Calculated properties

LiScRu2O6 [I-42m] by optB86b-vdW → calculated bandgap energy 0.00 eV
trigonal Cr₂AgK₃O₈ [#164], in the K₃NaCr₂O₈ lattice by HSE06 → calculated bandgap energy 3.47 eV
tetragonal Pd₉Fe₂Mn [#123], in the MnFe₂Ni₉ lattice by LDA (VWN) → calculated bandgap energy 0.00 eV
AuCl [P63/mmc] by SCAN (remark: doubtful: it relaxed to a cell whose proportions differ from the given one's by over 8%) → calculated bandgap energy 0.00 eV
RbCdScN2 [P-4m2], on the lattice of RbMgScN2 by PBE → calculated bandgap energy 0.58 eV
gamma-GaSe, +1.5% (0001) biaxial strain by r2SCAN+D4 → calculated bandgap energy 1.10 eV; vs measured: unstrained GaSe (R3m): band gap 2.0 eV
monoclinic GeSi₃ [#8] by AM05 → calculated bandgap energy 0.48 eV
rhombohedral NbTaLi₂O₆ [#148] by optB88-vdW → calculated bandgap energy 2.99 eV
cubic double perovskite TaPb₂ScO₆ by HSE06 → calculated bandgap energy 4.02 eV
tetragonal Cd₂RbAsSe [#119] by PW91 → calculated bandgap energy 0.00 eV
triclinic SnSiGe₂O₈ [#2], +0.5% (001) biaxial strain by BLYP → calculated bandgap energy 1.07 eV
orthorhombic In₂Ag₉Au [#65], external pressure of 3 GPa by PBE → calculated bandgap energy 0.00 eV
GaAl2P3 [P3m1] by GW (G0W0@PBE) → calculated bandgap energy 2.22 eV
trigonal Al₂BiLaO₆ [#164] by HSE06@PBE → calculated bandgap energy 3.29 eV
VS₂, ultrathin sheet, in the MoS₂ lattice by PBEsol (remark: doubtful: the smearing may have much effect on the result) → calculated bandgap energy 0.00 eV
rhombohedral CrLu₂CaO₆ [#148], in the CaLa₂CrO₆ lattice by revPBE → calculated bandgap energy 0.00 eV